Calculated properties

Q: What does r2SCAN+rVV10 give for a (0001)-oriented surface of iron diselenide (space group P$\bar{3}$m1, no. 164)?
A: The work function is 5.40 eV.

Task: estimate the DFT-r2SCAN result for VPd$_{6}$Te$_{2}$ (space group I4mm, no. 107).
Answer: cell volume per atom 18.2 Å³ per atom

Q: What does r2SCAN+rVV10 give for YbSiBr$_{6}$ (space group P$\bar{1}$, no. 2)?
A: The cell volume per atom is 35.2 Å³ per atom.

Task: estimate the derived from diffusion Monte Carlo on cohesion (with LDA's fixed nodes) and from the RPA on formation and cohesion (on r2SCAN's orbitals) result for α-Al2O3 (space group R-3c).
Answer: RPA underbinding in the cohesive energy 0.31 eV per atom

Task: estimate the DFT-r2SCAN result for ScW$_{4}$B (space group Pmmn, no. 59).
Answer: cell volume per atom 15.2 Å³ per atom

Q: What does DFT-r2SCAN give for Li$_{3}$Nb$_{3}$Mo$_{4}$B$_{20}$ (space group Immm, no. 71)?
A: The net spin moment is 0.00 μ_B/atom.

Q: What does DFT-r2SCAN give for Mg2SiO4 (space group P-3m1)?
A: The cell volume per atom is 10.4 Å³ per atom.
When Mg2SiO4 (Pnma) is measured, the volume is 10.31 Å³/atom (77 K, diffraction).

Task: estimate the DFT-HSE06 result for Zn6Fe10S21 (space group Cm).
Answer: theoretical band gap E$_{g}$ 0.00 eV

Task: estimate the DFT-r2SCAN result for RbNiMoO$_{4}$F (space group C2/c, no. 15).
Answer: density ρ 4.42 g/cm3 and cohesion energy 5.02 eV per atom

Q: What does DFT-r2SCAN give for cubic scandium fluoride?
A: The theoretical band gap E$_{g}$ is 6.98 eV.

Q: What does DFT-PBEsol give for TiNb$_{3}$VTe$_{2}$Se$_{6}$ (space group P6$_{3}$/mmc, no. 194) (remark: the magnetic order is undecided)?
A: The net spin moment is 0.01 μ_B/atom.

Q: What does r2SCAN+rVV10 give for Sc$_{2}$O$_{2}$(SeO$_{3}$) (space group P2$_{1}$/c, no. 14) (nonmagnetic calculation)?
A: The density ρ is 3.52 g/cm3 and the cohesion energy is 5.85 eV per atom.

Task: estimate the DFT-HSE06 result for anticotunnite cesium selenide.
Answer: theoretical band gap E$_{g}$ 2.76 eV

Task: estimate the DFT-r2SCAN result for Nb$_{2}$Fe (space group Cmmm, no. 65).
Answer: bulk modulus K 169 GPa

Task: estimate the DFT-r2SCAN result for the (110) surface of W4Si (space group I4/m).
Answer: work function 4.24 eV

Q: What does DFT-r2SCAN give for Ag2GaBO4 (space group P-1)?
A: The cell volume per atom is 12.3 Å³ per atom.

Task: estimate the r2SCAN+rVV10 result for BiMoS$_{3}$ (space group P2$_{1}$/c, no. 14).
Answer: E$_{f}$ -0.62 eV per atom

Q: What does r2SCAN+rVV10 give for CuHg$_{3}$AlO$_{5}$ (space group P2$_{1}$, no. 4)?
A: The theoretical band gap E$_{g}$ is 0.96 eV.

Task: estimate the DFT-r2SCAN result for NaLiCuOF$_{2}$ (space group P$\bar{1}$, no. 2).
Answer: net spin moment 0.00 μ_B/atom

Task: estimate the DFT-r2SCAN result for CaIn$_{2}$TiO$_{6}$ (space group R3, no. 146).
Answer: density ρ 5.71 g/cm3, signed distance to the hull of all other phases (positive above) 49 meV per atom and cohesion energy 5.46 eV per atom

Q: What does r2SCAN+rVV10 give for Ag$_{4}$PtSe$_{3}$ (space group P$\bar{1}$, no. 2)?
A: The E$_{f}$ is -0.15 eV per atom.

Task: estimate the DFT-r2SCAN result for Ge$_{3}$MoO$_{9}$ (space group P1, no. 1).
Answer: cell volume per atom 11.4 Å³ per atom

Q: What does r2SCAN+rVV10 give for Mg$_{3}$VN$_{2}$Se$_{2}$ (space group Pc, no. 7)?
A: The cell volume per atom is 16.1 Å³ per atom.

Q: What does DFT-r2SCAN give for FeTiN2 (space group R-3m) (no spin)?
A: The bulk modulus K is 313 GPa.

Q: What does DFT-r2SCAN give for YV$_{6}$S$_{8}$ (space group P1, no. 1)?
A: The theoretical band gap E$_{g}$ is 0.00 eV.

Task: estimate the DFT-r2SCAN result for GeTcO$_{4}$ (space group P2$_{1}$/c, no. 14).
Answer: largest atomic magnetic moment 1.27 Bohr magnetons, μ$_{0M}$ 0.00 T and E(lowest non-FM order) − E(FM) -209 meV per magnetic atom

Q: What does DFT-r2SCAN give for RbNdTa$_{2}$O$_{6}$ (space group P$\bar{1}$, no. 2)?
A: The cell volume per atom is 16.6 Å³ per atom.

Q: What does r2SCAN+D4 give for the (0001) surface of Bi4As2Te3 (space group P-3m1)?
A: The surface formation energy is 0.18 J m⁻².

Task: estimate the DFT-r2SCAN result for SrRu2O4 (space group I4/mmm).
Answer: cell volume per atom 14.7 Å³ per atom

Task: estimate the DFT-r2SCAN result for a (211)-oriented surface of Rh$_{2}$CoGa (space group Fm$\bar{3}$m, no. 225).
Answer: work function 4.59 eV

Task: estimate the DFT-r2SCAN result for Ni$_{2}$Pt$_{3}$ (space group Cmmm, no. 65).
Answer: E$_{f}$ -0.10 eV per atom

Q: What does r2SCAN+U give for Ba$_{2}$NiSeO$_{6}$ (space group R$\bar{3}$m, no. 166)?
A: The density ρ is 6.43 g/cm3 and the signed distance to the hull of all other phases (positive above) is 37 meV per atom.